Compound, Space group, System, Method, Remark, Result, expt.
MgHfN2, "R-3m, No. 166", -, PBEsol on HSE06 bands+SOC, -, "hole mobility at 300 K (in the basal plane) 128.2 cm²/(V s); hole mobility at 300 K (along c) 53.28 cm²/(V s); hole mobility at 300 K (along the stress) 53.28 cm²/(V s); hole mobility at 300 K (across the stress, on average) 128.2 cm²/(V s)", -
SrP, "Immm, No. 71", at the lattice parameters of SrAs, DFT-HSE06, -, computed smallest direct gap 1.209 eV, -
Pb4CdSTe4, "R3m, No. 160", -, DFT-HSE06, -, computed band gap 0.9 eV, -
silver(III) oxide, "Fdd2, No. 43", "+3% [001] uniaxial strain, lateral dimensions fixed", DFT-PBEsol, -, "energy relative to the unstrained cell 2.515 meV/atom; uniaxial stress, positive in tension 2.078 GPa", -
FeSi, Pm-3m, -, DFT-r2SCAN, -, lattice constant a 2.727 Å; density 6.873 g/cm³; mean distance to the nearest neighbour 2.362 Å; mean distance from Si to its 8 nearest neighbours 2.362 Å, "FeSi (P213): density 6.16 g/cm³ (X-ray); FeSi (Pm-3m): a = 2.77 Å (film, X-ray diffraction)"
Na2Li2SSe, P4mm, -, DFT-PBEsol, -, energy of formation -1.2 eV per atom, -
AgAuAl2O4, "P-6m2, No. 187", superlattice with 1/1 periodicity, DFT-PBEsol, -, mean electron mass 0.54 electron masses, -
Ti2Nb3CN4, "P-6m2, No. 187", -, PET-OMat-S (machine-learned potential), without LO-TO splitting, top optical phonon 644 cm⁻¹, -
SnGe4Si, Imm2, -, GFN1-xTB (tight binding), -, lowest optical phonon at the zone centre (negative if imaginary) 40.35 cm⁻¹, -
Ba2AgO2Br, "R-3m, No. 166", -, DFT-r2SCAN, -, volume 27 Å³ per atom, -
21R-silicon carbide, -, uniaxial strain ε = +2.4% along [1-100], Tersoff (force field), -, volume 11 Å³ per atom, unstrained SiC (P3m1): volume 10.34 Å³/atom (diffraction)
Ra2SrCaBr8, "C2/m, No. 12", -, DFT-HSE06, -, computed smallest direct gap 5.318 eV, -
aluminum vanadate, "P2/c, No. 13", -, DFT-HSE06, -, lowest optical phonon at the zone centre (negative if imaginary) 114.0 cm⁻¹, -
Mg3Te2Cl2, "I213, No. 199", -, DFT-r2SCAN, -, energy of formation -1.4 eV per atom, -
Ga2SbS, "C2/m, No. 12", -, DFT-PBEsol, -, computed band gap 0.0 eV, -
NiAu3In8, "Pm-3m, No. 221", -, DFT-r2SCAN, -, density of states within about 0.4 eV of the Fermi level 0.350 states/eV per atom; highest zone-centre vibration of the computed cell 185.6 cm⁻¹, -